According to DFT (PBEsol), NaLiB₂C₂ [No. 187] (periodic 4/4 multilayer) has a volume of 8 Å³ per atom. At the HSE06 hybrid DFT level, ZnCd₅SeSTe₄ [No. 156] (periodic 2/2 multilayer) shows a calculated band gap of 1.1 eV. At the AM05 level, Cu₃FeSe₄ [No. 215] shows a density of states within about 0.4 eV of the Fermi level of 0.448 states/eV per atom, a spin polarisation near the Fermi level of 61.70 % and a largest spin moment on one atom of 2.618 μB. At the HSE06 hybrid DFT level, Cd4SSeTe2 [I-4] shows a calculated band gap of 1.5 eV. At the DFT (PBEsol) level, K₂InGaS₄ [No. 5] (periodic 1/1 multilayer) shows a mean electron effective mass of 0.37 electron masses. At the SOGGA level, rock-salt InAs [Fm-3m] shows a volume of 22 Å³ per atom. Measurements on InAs (F-43m) find a volume of 27.79 Å³/atom (diffraction). According to SevenNet-0 (machine-learned potential), Cr₃Sn [No. 223] has a volume of 13 Å³ per atom. According to rVV10, Hf₄Au₂AlIn [No. 123] (periodic 1/1 multilayer) (remark: doubtful: it includes the strain energy of another functional's geometry) has a formation energy of -0.3 eV per atom.